β-lithium phosphate; DFT-HSE06; computed minimum vertical gap between the valence and conduction bands 8.12 eV [experimental value: Li3PO4 (Pnma): optical gap 8.16 eV (single crystal, 293 K, optical absorption edge at K = 100 cm-1)]
CsSbSe2 [P-1]; DD-RSH-CAM with spin-orbit coupling; computed energy gap 2.74 eV
(11-20) hexagonal HoInO3 surface; DFT-r2SCAN; surface energy 1.04 J m⁻²
AsMg2N3 [Cmc21]; DFT-r2SCAN; optical dielectric constant calculated with r2SCAN 4.40
INdO5 [C2/c]; DFT-HSE06 (remark: 4f levels left out); computed energy gap 3.15 eV
(01-15) Se2Tb3 surface [R-3m]; r²SCAN+rVV10; surface energy 0.81 J m⁻²
β-zirconium nitride iodide; optB86b-vdW; crystal density 6.12 g cm⁻³; energy above the convex hull of competing phases -116 meV/atom [experimental value: ZrNI (FeOCl type, Pmmn): density 5.31 g/cm³ (X-ray density, X-ray powder diffraction)]
F48Ga7Rh8Ti [R-3]; r²SCAN0; cell volume per atom 11.6 Å³ per atom
Pb31Se32V [I4/mmm]; r²SCAN+rVV10; G 30 GPa; Young's modulus 76 GPa
beta1-NiZn [P4/mmm], (201) surface, no spin; DFT-r2SCAN; surface energy 1.93 J m⁻²
HfMg2Zr2 [I4/mmm]; DFT-r2SCAN; cell volume per atom 22.7 Å³ per atom
orthorhombic BiSbSe3 [Pnma]; r²SCAN+rVV10; cell volume per atom 28.1 Å³ per atom
BiNi4O8 [R-3m]; DFT-r2SCAN; cell volume per atom 12.2 Å³ per atom
Y2Zn5Si [P21/m]; r²SCAN+rVV10; G 56 GPa; Young's modulus 138 GPa
C3OScZr3 [Amm2]; DFT-r2SCAN; computed energy gap 0.00 eV
B8Rh18VZn10 [P4/mbm]; DFT-r2SCAN; cell volume per atom 12.1 Å³ per atom